DFT results

DFT (r2SCAN) predicts that VMo2S4 (C2/m) (-1.2% uniaxial strain along [001]) has a density of states within about 0.2 eV of the Fermi level of 0.337 states/eV per atom, a spin polarisation near the Fermi level of 26.07 % and a largest spin moment on one atom of 1.931 μB.

TPSS predicts that NbMo6 (R-3m) (+2.4% biaxial strain in the (0001) plane) has a density of states within about 0.2 eV of the Fermi level of 0.550 states/eV per atom.

DFT (r2SCAN) gives PtCu5Al4 (P3m1) (-2.4% biaxial strain in the (0001) plane) a density of states within about 0.2 eV of the Fermi level of 0.287 states/eV per atom, an energy relative to the unstrained cell of 14.70 meV/atom and a mean in-plane stress, positive in tension of -7.509 GPa.

HSE03 gives L10 CoPt (-1.5% biaxial strain in the (001) plane) (remark: doubtful: the run may have ended in a false, metastable or unconverged electronic or spin state) a density of states within about 0.2 eV of the Fermi level of 0.433 states/eV per atom, a spin polarisation near the Fermi level of -43.89 % and a largest spin moment on one atom of 2.444 μB. As measured, CoPt (P4/mmm) has an ordered moment of 1.7 μB (for Co, on a powder).

SG4 gives Pt5Sn2 (P4/mmm) (+1% uniaxial strain along [110]) a density of states within about 0.2 eV of the Fermi level of 0.202 states/eV per atom, an energy relative to the unstrained cell of 1.120 meV/atom and a uniaxial stress, positive in tension of 2.010 GPa.

vdW-DF2 predicts that MoCr2Ge (Ama2) (-3% biaxial strain in the (010) plane) has a density of states within about 0.2 eV of the Fermi level of 0.682 states/eV per atom.

DFT (r2SCAN) gives Ru3NiSi4 (R3) (on the lattice of Fe3NiSi4) a density of states within about 0.2 eV of the Fermi level of 0.549 states/eV per atom.

optPBE-vdW predicts that Sr2HfPbSe6 (P4mm) has a density of states within about 0.2 eV of the Fermi level of 0.461 states/eV per atom.

DFT (PBEsol) predicts that NbNiSi3 (Cmmm) (-0.8% uniaxial strain along [001]) has a density of states within about 0.2 eV of the Fermi level of 0.505 states/eV per atom, an energy relative to the unstrained cell of 0.537 meV/atom and a uniaxial stress, positive in tension of -1.520 GPa.

SG4 gives Cu5Sn4 (I4/mmm) a density of states within about 0.2 eV of the Fermi level of 0.391 states/eV per atom.

mBEEF gives Fe2Pd3Ni3 (Pmmm) (-3% biaxial strain in the (001) plane, other dimensions held) a density of states within about 0.2 eV of the Fermi level of 0.577 states/eV per atom, a spin polarisation near the Fermi level of -55.58 % and a largest spin moment on one atom of 3.280 μB.

LAK gives Ta4Re (I4/m) (at 15 GPa) a density of states within about 0.2 eV of the Fermi level of 0.703 states/eV per atom.

DFT (LDA) predicts that Ti3Si (Fm-3m) has a density of states within about 0.2 eV of the Fermi level of 1.456 states/eV per atom, a mean Fermi velocity of 1.908 10⁵ m/s, a spin polarisation near the Fermi level of -12.16 % and a largest spin moment on one atom of 0.425 μB.

DFT (LDA) predicts that Hf2FeZn (P4/mmm) has a density of states within about 0.2 eV of the Fermi level of 0.634 states/eV per atom, a mean Fermi velocity of 3.013 10⁵ m/s, a spin polarisation near the Fermi level of 25.46 % and a largest spin moment on one atom of 0.529 μB.

DFT (r2SCAN) gives IrMo7 (Fm-3m) a density of states within about 0.2 eV of the Fermi level of 1.044 states/eV per atom.

r²SCAN+SOC gives TiB (Pnma) a density of states within about 0.2 eV of the Fermi level of 0.458 states/eV per atom.